FeInTeO6 in P321 was studied in HSE06, where its calculated smallest direct gap equals 3.73 eV.

Within r2SCAN, Hf4Ti4C5As2 in Pmma is found to have an atomic volume of 13.7 Å³ per atom.

Within r2SCAN+rVV10, LaI2F in I4/m is found to have a bulk modulus B of 13 GPa.

Within HSE06, KLiO in P4/nmm is found to have a calculated band gap E_g of 4.49 eV.

Within r2SCAN, a (001) slab of MnNi2 in Immm is found to have an E_vac − E_F of 3.76 eV.

NaTlIn2Se4 in R-3m was studied in r2SCAN+rVV10, where its D_calc equals 6.38 g/cm^3, its energy above the convex hull of competing phases equals 6 meV atom⁻¹ and its E_coh equals 3.28 eV per atom.

Zr2AlN in Cmcm was studied in r2SCAN, where its bulk modulus B equals 156 GPa.

Within r2SCAN, hexagonal diamond Si in P63/mmc is found to have a D_calc of 2.32 g/cm^3, an energy above the convex hull of competing phases of 13 meV atom⁻¹ and an E_coh of 4.66 eV per atom. Experimentally, Si (Fd-3m) has a cohesive energy of 450 kJ/mol (heat of vaporisation). Experimentally, Si (α) has a density of 2.33 g/cm³ (298 K).

Within r2SCAN, Mo3Pt3C in C2/m is found to have a modulus of rigidity of 121 GPa and a Young's modulus of 317 GPa.

Within r2SCAN+rVV10, RbDyTe2 in R-3m is found to have an atomic volume of 36.6 Å³ per atom.

Within r2SCAN, Nb9O21(PO4) in I-4 is found to have an atomic volume of 13.4 Å³ per atom. Experiment gives it a volume of 13.31 Å³/atom (diffraction).

Within r2SCAN, FeMo3S4 in P-1 is found to have a maximum on-site magnetic moment of 3.28 μB, a μ_0M_s of 0.00 T and an energy gain of the FM state over the most stable alternative spin configuration of -24 meV per magnetic atom.